With PET-OMat-S (machine-learned potential), we obtain for Cs2AgIrCl6 (Fm-3m, No. 225) a Hill shear modulus of 6.56 GPa, an aggregate Young's modulus Y (VRH) of 18.25 GPa, a C11 of 31.09 GPa, a C12 of 25.90 GPa, a C44 of 11.99 GPa and an isotropic Poisson ratio (VRH) of 0.390.
Calculations on the (1 0 1) surface of PdS (P42/mmc, No. 131) (12.1 Å thick) with HISS yield a computed Eg (direct) of 1.849 eV. As measured, bulk PdS (P42/m) has a band gap of 1.6 eV.
Calculations on the (1 1 0) surface of PdCuAl2 (Fm-3m, No. 225) (12.7 Å thick) with HSE06 yield a computed bandgap energy of 0.00 eV.
With HSE06, we obtain for the (1 1 0) surface of LaTl5Te4 (C2/m, No. 12) (8.9 Å thick) an avg. NN distance rNN of 3.140 Å, a slab thickness between the outermost nuclei of 8.107 Å and a shortest interatomic distance of 3.026 Å.
With r²SCAN, we obtain for Cu3Sn (P63/mmc, No. 194) a length of lattice vector a of 5.529 Å, a cell length c of 4.257 Å, a D_calc of 9.117 g/cm^3, an avg. NN distance rNN of 2.613 Å and a shortest interatomic distance of 2.575 Å. When Cu3Sn (phase not stated) is measured, the density is 8.9 g/cm³ (298 K).
Calculations on a (10-10)-cut slab of Sc3Ru2NiSn3 (~13 Å thick, indexed on the ordered crystal's axes, outermost Sc replaced by Ti) with PBEsol yield a WF of 4.43 eV.
With HSE06, we obtain for a (10-11) film of Co5Te6 (about 11 Å thick, with S for the outermost Te) a WF of 5.12 eV.
Calculations on Ga substituting for Ti in TiCr2 (Fd-3m, No. 227) (1/8 substitution) with r2SCAN-L (remark: doubtful: it includes the strain energy of another functional's geometry) yield a substitutional energy of 0.62 eV.
Calculations on the (0001) surface of Sc4Co2Cu (R-3m) (14.1 Å film) with SG4 (remark: doubtful: it includes the strain energy of another functional's geometry) yield a surface energy γ of 1.17 J/m^2.
Calculations on LuScMn4C4 (F222) with r2SCAN+rVV10 yield a volume per atom of 10.7 A^3/atom.
With PBEsol, we obtain for Ge substituting for Mo (site 1 of 2) in MoN (P63/mmc, No. 194) (1/16 substitution) a DOS within ~0.4 eV of EF of 0.403 states/eV per atom.
With HSE06, we obtain for a neutral Cd vacancy (site 4 of 5) in Cd5Zn2STe6 (P1, No. 1) (supercell size: 28 atoms) (remark: doubtful: the k-mesh, or the interpolation on it, may be too coarse) a computed maximum bandgap in the neighbourhood of the Fermi energy of 1.532 eV.
Calculations on a sheet of In4Se3S (Pm) (2 layers) with N12 yield a computed Eg (direct) of 1.197 eV.
Calculations on a neutral H vacancy in Sc2CrH6 (Fm-3m, No. 225) (supercell size: 36 atoms) with TASK yield a computed maximum bandgap in the neighbourhood of the Fermi energy of 0.768 eV and a computed highest occupied to lowest unoccupied eigenvalue gap of 0.768 eV.
Calculations on Bi substituting for Te in Pb4Se3Te (P4/mmm) (1 in 4) with r²SCAN yield a length of lattice vector a of 4.430 Å, a cell length c of 12.58 Å, a mean distance between the dopant and its 6 nearest neighbours of 3.157 Å and a ΔV/V (per-atom volumes) of -0.135 %.
Calculations on the (1 1 1) surface of fluorite CeO2 (12.5 Å thick) with HSE06 yield an ionization potential (IP) of 7.23 eV. When CeO2 (Fm-3m) is measured, the ionisation energy is 7.55 eV (film, (111) face, photoelectron spectroscopy).
With r²SCAN, we obtain for Au substituting for Ir in Y4RuIr (C2/c) (1 in 4) a DOS within ~0.4 eV of EF of 0.821 states/eV per atom.
Calculations on ramsdellite TiO2 with HLE17 yield a computed maximum bandgap in the neighbourhood of the Fermi energy of 2.582 eV and a computed highest occupied to lowest unoccupied eigenvalue gap of 2.582 eV. When TiO2 (phase not stated) is measured, the band gap is 3.03 eV (300 K).
Calculations on Si substituting for Sb (next to 4 Se and 2 Te) in Bi4Sb2Se4Te5 (P1, No. 1) (1/4 substitution) with MACE-MPA-0+D3(BJ) (machine-learned potential) yield a substitutional energy of 0.53 eV.
Calculations on Cd2Zn3Hg3S6Se2 (P1, No. 1) with PBEsol yield a formation enthalpy of -0.49 eV/atom.
Calculations on the neutral Zn self-interstitial in MgZn3S2Se2 (P3m1, No. 156) (vs. pure elements, 64 atoms/cell) with PBEsol yield a formation enthalpy of 2.47 eV.
With LDA, we obtain for the (11-20) surface of RbScS2 (R-3m, No. 166) (7.6 Å thick) a surface energy γ of 0.63 J/m^2.
With r²SCAN, we obtain for Ir substituting for Zn (site 5 of 8) in ZnS (P3m1, No. 156) (1/24 substitution) (remark: doubtful: two programs disagree under PBEsol) a max. atomic spin moment ms of 1.558 μB.
Calculations on MgFe3C (Pm-3m, No. 221) with LDA yield a DOS within ~0.4 eV of EF of 0.919 states/eV per atom, a spin polarization near the Fermi level of -51.31 % and a max. atomic spin moment ms of 1.290 μB.
Calculations on Bi substituting for Ge (next to 5 Ge, 2 Ta and 3 W) in Ta2WGe6 (C222, No. 21) (1/24 substitution) with r2SCAN+rVV10 yield a DOS within ~0.4 eV of EF of 0.319 states/eV per atom.
With HSE06, we obtain for the (11-20) surface of La2NiCuO6 (R-3) (10.9 Å film) (remark: doubtful: it includes the strain energy of another functional's geometry) a surface energy γ of 0.83 J/m^2.
With optB86b-vdW, we obtain for a neutral Cd vacancy in CdO (I4/m, No. 87) (supercell size: 24 atoms) a cell spin magnetic moment of 2 μB and a max. atomic spin moment ms of 0.518 μB.
With PBEsol, we obtain for MnPt2Al4 (R-3m, No. 166) a length of lattice vector a of 4.216 Å, a cell length c of 20.32 Å, a D_calc of 8.806 g/cm^3, an avg. NN distance rNN of 2.538 Å and a shortest interatomic distance of 2.525 Å.
With r²SCAN, we obtain for ScNiGe (Pnma, No. 62) a length of lattice vector a of 6.475 Å, a b lattice parameter of 4.066 Å, a cell length c of 7.033 Å, a D_calc of 6.324 g/cm^3, an avg. NN distance rNN of 2.507 Å and a shortest interatomic distance of 2.368 Å. When it is measured, a = 6.454, b = 4.071, c = 7.068 Å (powder X-ray diffraction, on the paper's own axes).
With Stillinger-Weber (force field), we obtain for Zn3Hg5Se4Te4 (Cm, No. 8) a volume per atom of 28.7 A^3/atom.
Calculations on Au5Cu4Al (P4/mmm, No. 123) with SCAN+rVV10 yield a DOS within ~0.4 eV of EF of 0.279 states/eV per atom.
With HSE12s, we obtain for the (1 0 0) surface of V7Sn (I4/mmm, No. 139) (10.6 Å thick) (remark: doubtful: it includes the strain energy of another functional's geometry) a surface energy γ of 2.49 J/m^2.